First-principles data

[hybrid DFT (HSE06)] Cl3Er [P63/mcm, No. 193] (remark: 4f levels left out): calculated min. direct gap = 4.83 eV
[hybrid DFT (HSE06)] AlCs2F6Li [P-3m1, No. 164]: calculated min. direct gap = 9.38 eV
[hybrid DFT (HSE06)] Cl2Hg3Te2 [I213, No. 199]: calculated min. direct gap = 3.01 eV; vs experiment: smallest direct gap = 2.82 eV (295 K, absorption edge)
[hybrid DFT (HSE06)] CdNa2O2 [C2, No. 5]: calculated min. direct gap = 2.25 eV, density = 4.41 g/cm³
[r²SCAN+U] Cr3V3O10 [P-1]: calculated min. direct gap = 0.73 eV
[r²SCAN+rVV10] Hg2SSe3Tl2 [P1, No. 1]: calculated min. direct gap = 1.74 eV
[hybrid DFT (HSE06)] CsCuO [Cmcm, No. 63]: calculated min. direct gap = 2.22 eV
[hybrid DFT (HSE06)] BaF3Rb [R-3, No. 148]: calculated min. direct gap = 7.79 eV